First-principles data

Ba2 O6 Ti1 Zr1 in Pmm2, no. 25, substitutional vanadium on the titanium site, sublattice concentration 1/4 by GGA-PBEsol → theoretical widest gap near the Fermi level 1.674 eV, theoretical gap between filled and empty levels 0.161 eV [expt.: undoped Ba2 O6 Ti1 Zr1 (alloy, Pm-3m): band gap 3.3 eV (diffuse reflectance)]